* triiron aluminide (space group Fm-3m): DFT-PBEsol mean atomic volume 11.5 Å3/atom
* Ag1 Al3 Cu1 (space group P3m1), -1.6% biaxial strain in the (0001) plane: PET-OMat-S (machine-learned potential) mean atomic volume 16.2 Å3/atom
* barium carbide (space group P6/mmm): PBE+D3 mean atomic volume 12.5 Å3/atom
* Mo1 Se8 Ta1 Ti2 (space group Pmm2), -1.2% biaxial strain in the (010) plane: rev-vdW-DF2 mean atomic volume 21.2 Å3/atom
* Ge2 Mg1 O5 Sn1 (space group P3m1): rVV10 mean atomic volume 15.1 Å3/atom
* WP (space group P-6m2), at 2.5 GPa: optB86b-vdW mean atomic volume 14.4 Å3/atom [expt.: WP (Pnma) at ambient pressure: volume = 14.39 Å³/atom (diffraction)]
* Zn (space group Fmmm): optB88-vdW mean atomic volume 16.1 Å3/atom [expt.: Zn (P63/mmc): volume = 15.21 Å³/atom (diffraction)]
* Al1 Co4 Cu1 Se8 (space group F-43m): DFT-PBE mean atomic volume 18.6 Å3/atom
* Hf1 La1 Li1 O6 Ti1 (space group F-43m): DFT-PBEsol mean atomic volume 12.3 Å3/atom
* chalcopyrite silver gallium telluride: PET-MAD-S 1.6 (machine-learned potential) mean atomic volume 30.8 Å3/atom [expt.: volume = 29.51 Å³/atom (diffraction)]
* ordered Sn0.125Ge0.125Si0.75 (space group R3m), at 1 GPa: PET-MAD-S 1.6 (machine-learned potential) mean atomic volume 21.8 Å3/atom
* Ga4P3As (space group Cm), -1.5% uniaxial strain along [010]: GFN1-xTB (tight binding) mean atomic volume 22.7 Å3/atom
* tellurium (space group C2/m): MACE-MPA-0 (machine-learned potential) (remark: doubtful) mean atomic volume 32.6 Å3/atom [expt.: Te (P3121): volume = 33.99 Å³/atom (diffraction)]
* B-niobium pentoxide, -0.8% uniaxial strain along [010]: DFT (r2SCAN) mean atomic volume 12.0 Å3/atom [expt.: unstrained Nb2O5 (C2/c): volume = 11.91 Å³/atom (diffraction)]
* C15 ZrMo2 (space group Fd-3m): DFT (r2SCAN) mean atomic volume 18.3 Å3/atom [expt.: volume = 18.20 Å³/atom (diffraction)]
* N6 Nb5 (space group P63/mcm), +3% biaxial strain in the (0001) plane: DFT (r2SCAN) mean atomic volume 11.6 Å3/atom [expt.: unstrained N6 Nb5 (P63/mcm): volume = 11.02 Å³/atom (diffraction)]
* Ta3W2N5 (space group Amm2): MACE-MPA-0 (machine-learned potential) mean atomic volume 10.4 Å3/atom
* C5 Hf1 Ta2 W2 (space group Imm2), +2.4% uniaxial strain along [010]: DFT-PBEsol mean atomic volume 11.0 Å3/atom
* Al4 Mo1 Ti1 (space group Amm2): DFT-PBEsol mean atomic volume 15.2 Å3/atom
* Br3 Cs2 I3 Sn1 (space group Fmm2), +1.5% biaxial strain in the (001) plane: PET-MAD-S 1.6+D3(BJ) (machine-learned potential) mean atomic volume 39.7 Å3/atom
* Al2 Ba1 Si2 (space group Pnma), -1.5% biaxial strain in the (001) plane: PET-OMAD-S (machine-learned potential) mean atomic volume 22.4 Å3/atom [expt.: unstrained Al2 Ba1 Si2 (Pnma): volume = 23.17 Å³/atom (90 K, diffraction)]
* Eu1 Pb3 (space group P4/mmm): DFT-PBEsol mean atomic volume 28.6 Å3/atom [expt.: Eu1 Pb3 (Pm-3m): volume = 29.74 Å³/atom (diffraction)]
* breithauptite (nickel antimonide) (space group P63/mmc), -1% uniaxial strain along [0001]: MACE-MPA-0 (machine-learned potential) mean atomic volume 17.7 Å3/atom [expt.: unstrained NiSb (P63/mmc): volume = 17.28 Å³/atom (diffraction)]
* Hf1 O4 V1 (space group Pmn21): CHGNet 0.3.0 (machine-learned potential) mean atomic volume 13.0 Å3/atom
* rock-salt tin telluride: DFT (LDA) mean atomic volume 30.5 Å3/atom [expt.: volume = 31.45 Å³/atom (diffraction)]
* Al1 B1 N1 Sb1 (space group Pmm2): PET-OMat-S (machine-learned potential) mean atomic volume 15.0 Å3/atom
* Co2 Ni1 Ru1 Si8 (space group R3m), at 5 GPa: DFT (r2SCAN) mean atomic volume 12.8 Å3/atom
* F4 Mg1 Na1 Rb1 (space group P4/mmm): SevenNet-0 (machine-learned potential) mean atomic volume 17.6 Å3/atom
* Mn1 Se3 Sn1 (space group R3), -2% uniaxial strain along [0001]: MACE-MPA-0 (machine-learned potential) mean atomic volume 24.5 Å3/atom
* Hg1 Mg1 Se4 Zn2 (space group Pmm2), -0.5% biaxial strain in the (001) plane: DFT-PBE mean atomic volume 26.0 Å3/atom
* LaTaSe4 (space group Cmc21), at 1.5 GPa: DFT (r2SCAN) mean atomic volume 25.8 Å3/atom
* Au1 Pd5 Sn2 (space group Amm2): DFT-PBEsol mean atomic volume 16.1 Å3/atom